| formula | symmetry | case | experiment | method | remark | result |
|---|---|---|---|---|---|---|
| CdGe2I6 | P-3m1 | - | - | rVV10 | - | mean atomic volume 36.6 Å³/atom |
| LuYAl₂O₆ | P4/mmm, #123 | - | - | DFT (PBE) | - | effective mass of electrons 0.47 m₀ |
| 27R-SiC | R3m | +3% biaxial strain in the (0001) plane, other dimensions held | - | PET-MAD-S 1.6 (machine-learned potential) | - | strain energy per atom 30.89 meV atom⁻¹; average in-plane stress (σ_xx + σ_yy)/2 (tensile > 0) 15.09 GPa |
| AlB₅Sb₆ | P-6m2, #187 | - | - | revPBE+D3(BJ) | - | calculated E_gap 0.00 eV |
| KLaTiBiO6 | F-43m | - | - | DFT (PBEsol) | - | D_calc 6.427 g cm⁻³; mean nearest-neighbour (NN) spacing 2.148 Å; unit cell dimension a 8.186 Å; average distance from the Ti site to its 6 nearest neighbors 1.932 Å |
| Ti₅Co₄Sb₄ | R3m, #160 | - | - | DFT (PBE) | - | unit cell dimension a 4.248 Å; c 41.84 Å |
| InAl₂PAs₂ | I-4m2, #119 | - | - | HSE06@PBE | - | calculated E_gap 1.99 eV |
| TaSiC₂ | P3m1, #156 | P3m1 order with 12% unlike pairs | - | DFT (PBE) | doubtful: it includes the strain energy of another functional's geometry | relative energy E_rel (reference: P63mc ordering) -133.4 meV atom⁻¹ |
| open-framework silicon (Si24) | - | - | smallest direct gap = 1.51 eV (single crystal, optical absorption) | DFT-LDA | - | calculated E_g^dir 0.521 eV |
| wurtzite gallium antimonide | P6₃mc, #186 | - | - | PET-MAD-S 1.6 (machine-learned potential) | - | lowest optical phonon frequency at Γ (imaginary shown as negative) 49.66 cm⁻¹ |
| ordered Hf₁.₅Zr₀.₅N | Amm2, #38 | at 15 GPa | - | DFT (r2SCAN) | - | unit cell dimension a 3.191 Å; length of lattice vector b 7.346 Å; c 7.425 Å; D_calc 12.49 g cm⁻³; mean nearest-neighbour (NN) spacing 2.175 Å; shortest Zr–X distance (X in the first shell) 2.207 Å |
| molybdenum ditelluride | - | atomically thin sheet, +2.4% biaxial strain in its plane | - | DFT (PBE) | - | calculated E_gap 0.90 eV |
| Cs₂InPBr₆ | P4/mmm, #123 | - | - | WC | doubtful: it includes the strain energy of another functional's geometry | formation energy -1.24 eV atom⁻¹ |
| Co₂OS | R3m, #160 | - | - | SCAN | - | density of states within about 0.2 eV of the Fermi energy 0.330 states/eV per atom; Fermi-surface average of v_F 1.670 10⁵ m/s; maximum spin magnetic moment on a single atom 2.318 μ_B |
| In3AlGa2P3As3 | P31c | - | - | HSEsol | - | calculated E_gap 0.69 eV |
| shandite Co₃Sn₂S₂ | - | spins alternating (0001) planes | - | DFT (r2SCAN) | doubtful: it includes the strain energy of another functional's geometry | total energy with respect to the ferromagnetically initialised solution 10.63 meV per Co atom |